Computed values

According to PET-OMat-S (machine-learned potential), a gold-on-copper substitution in NiCuSi (F-43m) (1 in every 8 substituted) has a ΔE_sub of 0.37 eV.
According to PBEsol, neutral sodium on the copper site in Na2Cu2TeO6 (C2/m) (33-atom supercell) has an average outward breathing displacement of the defect's nearest neighbours of 0.234 Å and a largest displacement of a host atom of 0.299 Å.
According to revPBE, a 2D sheet of Ti2Mo2TeSe7 (remark: doubtful) has an electron affinity χ of 5.20 eV.
At the PBEsol level, a (11-20)-oriented Zn2PI surface (P3m1) (t_film = 6.0 Å) shows a valence band maximum below the vacuum level of 5.59 eV.
At the PBE0@PBE level, a neutral vacancy on the tin sublattice (site 1 of 2) in NaBiSn2O6 (R3) (30-atom supercell) (remark: doubtful) shows a calculated width of the largest electronic gap close to E_F of 2.066 eV.
At the PBEsol level, a (010)-oriented tin monosulfide surface (Pnma) (t_film = 8.0 Å) shows a nearest-neighbor distance averaged over all atoms of 2.557 Å, a film thickness (nucleus to nucleus) of 5.906 Å and a closest atom–atom distance of 2.512 Å.
According to PBEsol, the neutral iron self-interstitial in Sr2FeH6 (Fm-3m) (36-atom supercell, elemental reference states) (remark: doubtful: it includes the strain energy of another functional's geometry) has a formation energy E_f of 2.53 eV.
According to PBE, a (100)-oriented Co2HfSi2 surface (I4/mmm) (t_film = 5.5 Å) (remark: doubtful: it includes the strain energy of another functional's geometry) has a surface energy σ of 2.59 J/m².
According to LDA, the (100) surface of Sc4O3Se2S (C2) (4.4 Å film) (remark: doubtful: it includes the strain energy of another functional's geometry) has a surface energy σ of 0.51 J/m².
According to r²SCAN, lautite (CuAsS) has a lattice parameter a of 11.34 Å, a unit-cell parameter b of 3.771 Å and a unit-cell parameter c of 5.409 Å. Experiment gives it a = 11.347, b = 3.753, c = 5.453 Å (298 K, diffraction, on the paper's own axes).
According to PBEsol, a (11-20)-oriented ZrNbCN surface (R3m) (t_film = 6.4 Å) (remark: doubtful) has a DOS within ~0.2 eV of E_F of 0.429 states/eV per atom.
At the PBE level, the neutral arsenic self-interstitial in ordered AlAs0.25P0.75 (P-43m) (32-atom supercell) (remark: doubtful) shows a cell spin magnetic moment of 0.914 Bohr magnetons.
At the PET-OMAD-S+D3(BJ) (machine-learned potential) level, Ga3Te2Se (C2/m) (remark: without LO-TO splitting) shows a maximum zone-center phonon frequency (no LO-TO splitting) of 288 cm-1.
According to PBE0, a neutral Sb-on-Ga antisite in CuAu-ordered InGaSb2 (P-4m2) (32-atom cell) has a cell spin magnetic moment of 0.000 Bohr magnetons and a largest atomic spin magnetic moment of 0.000 Bohr magnetons.
At the LDA level, a 2D sheet of ScSbSe2Te (R3m) (1-layer slab) shows an E_f of -0.88 eV per atom.
At the PBE+D3(BJ) level, NbMoSe4 (Cm) shows a DOS within ~0.2 eV of E_F of 0.554 states/eV per atom.